First-principles data

compound & space group & system & theory & remark & result & measured \\
\hline
AlB2-type VB$_{2}$ & - & (11$\bar{2}$0) face, 6.0 Å thick film & GGA-PBE & - & γ$_{surf}$ 3.18 J m⁻² & - \\
strontium aluminum silicide (SrAl$_{2}$Si$_{2}$) & P$\bar{3}$m1, #164 & (11$\bar{2}$0) face, 12.5 Å thick film & PET-OMAD-S (machine-learned potential) & - & γ$_{surf}$ 0.91 J m⁻² & - \\
palladium bismuth antimonide (Pd$_{2}$BiSb) & P$\bar{6}$m2, #187 & (11$\bar{2}$0) face, 8.4 Å thick film & GGA-PBE & - & work function Φ 4.48 eV & - \\
titanium silicide (TiSi) & Cmmm, #65 & (100) face, 5.4 Å thick film & LDA & - & mean density of states in a window of roughly ±0.2 eV centred on E$_{F}$ 0.903 states/eV per atom & - \\
cubic CaTiO$_{3}$ & - & - & SevenNet-0+D3(BJ) (machine-learned potential) & - & volume 11.5 Å^3/atom & CaTiO3 (Pnma): volume = 11.18 Å³/atom (diffraction) \\
InGaNAs & P3m1, #156 & (11$\bar{2}$0) face, 3.8 Å thick film & LDA & doubtful: it includes the strain energy of another functional's geometry & γ$_{surf}$ 0.60 J m⁻² & - \\
intermetallic BeHg$_{2}$Zn & P2$_{1}$, #4 & (001) face, 12.6 Å thick film & PW91 & - & work function Φ 4.39 eV & - \\
platinum palladium silicide (PtPdSi) & C2/m, #12 & (010) face, 7.9 Å thick film & GGA-PBEsol & - & avg. NN distance r$_{NN}$ 2.418 Å; extent of the slab's atomic coordinates along the surface normal 5.952 Å; minimum distance between any two atoms 2.390 Å & - \\
Mg$_{2}$CdHg$_{2}$S$_{2}$Te$_{3}$ & Cm, #8 & (010) face, 6.5 Å thick film & r²SCAN & - & electron affinity (EA) 3.65 eV & - \\
barium tin titanium oxide (Ba$_{2}$SnTiO$_{6}$) & Fm$\bar{3}$m, #225 & tantalum dopant on a tin site, on 1 of 4 sublattice sites & GGA-PBEsol & doubtful: it includes the strain energy of another functional's geometry & substitution energy -4.19 eV & - \\
Na3Bi & - & (110) film, about 13 Å thick & GGA-PBEsol & - & work function Φ 3.47 eV & - \\
InGa$_{5}$P$_{5}$Sb & P3m1, #156 & neutral antimony self-interstitial, 36-atom supercell, referenced to the pure elements & PET-OMat-S (machine-learned potential) & - & formation enthalpy 3.22 eV & - \\